DFT results

rVV10 run on TaNbSSe3 (P-3m1), at 8 GPa finished: volume per atom = 19.8 A^3/atom
PBEsol run on δ-TaN (Fm-3m, #225), at 5 GPa finished: volume per atom = 10.4 A^3/atom; vs observed: TaN (P6/mmm) at ambient pressure: volume 11.31 Å³/atom (diffraction)
rVV10 run on tetragonal V5Se2 (I4/mmm, #139) finished: volume per atom = 16.0 A^3/atom
r2SCAN run on orthorhombic GaZnNO (Pca21, #29) finished: volume per atom = 11.7 A^3/atom
PET-OMat-S (machine-learned potential) run on Zr3Ru2Pt (P4/mmm), +1% biaxial strain in the (001) plane finished: volume per atom = 18.1 A^3/atom
optPBE-vdW run on rhombohedral CuRuO3 (R-3, #148) finished: volume per atom = 10.7 A^3/atom
r2SCAN run on orthorhombic ZnMg2Sb2 (Ibam, #72) finished: volume per atom = 23.9 A^3/atom
SevenNet-0+D3(BJ) (machine-learned potential) run on hexagonal CdRbCO3F (P-6m2, #187) finished: volume per atom = 14.8 A^3/atom; vs observed: CdRbCO3F (P-6c2): volume 15.23 Å³/atom (293 K, diffraction)
r2SCAN run on cubic MoBaSe3 (Pm-3m, #221) finished: volume per atom = 25.6 A^3/atom
BEEF-vdW run on UCoGa5 (P4/mmm) finished: volume per atom = 17.5 A^3/atom; vs observed: volume 17.21 Å³/atom (diffraction)
PET-OMat-S (machine-learned potential) run on rhombohedral MgSnCd3Se5 (R3m, #160) finished: volume per atom = 24.0 A^3/atom
PBEsol run on cubic GaNi4Mn4Nb4Si3 (P-43m, #215) finished: volume per atom = 12.5 A^3/atom
r2SCAN run on Cd3Sn2Se2Te3 (C2/m) finished: volume per atom = 27.9 A^3/atom
LDA run on Mg2Ge (Pnma), +1.6% biaxial strain in the (001) plane finished: volume per atom = 20.0 A^3/atom
PBEsol run on tetragonal Au2USi2 (I4/mmm, #139) finished: volume per atom = 17.8 A^3/atom
PBEsol run on spinel Si3N4, (111) biaxial strain, ε = -1.5% finished: volume per atom = 8.1 A^3/atom; vs observed: unstrained Si3N4 (P63/m): volume 10.40 Å³/atom (295 K, diffraction)
r2SCAN+rVV10 run on ScCrW4 (Cm) finished: volume per atom = 15.7 A^3/atom
r2SCAN run on trigonal Zn5HgS5Se (P3m1, #156) finished: volume per atom = 21.1 A^3/atom
PET-OMAD-S (machine-learned potential) run on monoclinic SnGeSi4C4 (Cm, #8), (010) biaxial strain, ε = -3.6% finished: volume per atom = 12.4 A^3/atom
Stillinger-Weber (force field) run on trigonal ZnHg5Se5Te (P3, #143), (0001) biaxial strain, ε = +3% finished: volume per atom = 28.9 A^3/atom
PET-OMat-S (machine-learned potential) run on Cd2Zn2Se3Te (P3m1) finished: volume per atom = 28.2 A^3/atom
PBEsol run on monoclinic Cd2Ag4SiGeS8 (Pm, #6) finished: volume per atom = 21.9 A^3/atom
r2SCAN run on tetragonal NbTiSb (I4/mmm, #139) finished: volume per atom = 19.5 A^3/atom
PET-OMat-S+D3(BJ) (machine-learned potential) run on Zn2MoO4 (C2/c) finished: volume per atom = 13.5 A^3/atom
GFN1-xTB (tight binding) run on monoclinic Mo4SSe6Te (Cm, #8) (remark: doubtful: it relaxed to a cell whose proportions differ from the given one's by over 8%) finished: volume per atom = 19.8 A^3/atom
rigid-ion Morse (force field) run on orthorhombic NiGeO3 (Cmcm, #63) finished: volume per atom = 9.3 A^3/atom
PET-OMat-S (machine-learned potential) run on rhombohedral InMg2AgSc4 (R-3m, #166) finished: volume per atom = 22.1 A^3/atom
MACE-MPA-0 (machine-learned potential) run on tetragonal RbCsH2Cl4 (I422, #97), at 1 GPa finished: volume per atom = 27.5 A^3/atom
PBEsol run on PrLuSe3 (Cmcm) finished: volume per atom = 25.1 A^3/atom; vs observed: volume 25.67 Å³/atom (193 K, diffraction)
N12-SX run on cubic NaCs2AsF6 (Fm-3m, #225) finished: volume per atom = 17.7 A^3/atom
r2SCAN+D3(BJ) run on NbSn3SSe7 (P3m1) finished: volume per atom = 24.8 A^3/atom
HSE06 run on α-cristobalite SiO2 finished: volume per atom = 15.2 A^3/atom; vs observed: volume 14.27 Å³/atom (diffraction)